diamond cubic Si [Fd-3m] | HSEsol | Debye temperature 656 K [measured: Debye temperature = 645 K (single crystal, 280 K)]
delafossite LaCuO2 | rVV10 | computed band gap 2.44 eV
SrGeO3 [Pm-3m] | PBE0 | isotropic shear modulus 136 GPa | isotropic Young's modulus 331 GPa | isotropic Poisson's ratio 0.218 | elastic constant C11 335 GPa | elastic constant C12 126 GPa | elastic constant C13 126 GPa
La10OSe14 [I41/acd] | r2SCANh | computed least direct gap 2.46 eV
rock-salt SrO [Fm-3m] | BLYP | elastic constant C33 149 GPa | elastic constant C44 55.3 GPa | elastic constant C66 55.3 GPa [measured: C44 = 56 GPa]
A15 V3Ga [Pm-3n] | HSE06 | spin moment of V 1.79 μB
GaF3 [R-3c] | LDA | energy of formation -2.85 eV per atom [measured: formation enthalpy = -278 kcal/mol, or -3.01 eV/atom (single crystal, 298 K)]
lacunar spinel GaMo4S8 [F-43m] | optB88-vdW | spin moment of Mo 0.16 μB
Rb2Cu2TiS4 [P42/mcm] | r2SCANh | computed band gap 2.49 eV [measured: optical gap = 2.19 eV (at an unstated temperature, from optical measurements)]
alpha-quartz GeO2 [P3121] | AM05 | volume 14.0 Å³ per atom [measured: volume = 13.54 Å³/atom (298 K, diffraction)]
tetragonal TlSe [I4/mcm] | r2SCAN+D3 | lattice constant a 8.048 Å | lattice constant c 7.037 Å [measured: a = 8.04, c = 7.01 Å (TlSe type)]
D88 Ti5Si3 | r2SCAN-L | volume 15.3 Å³ per atom [measured: volume = 15.57 Å³/atom (diffraction)]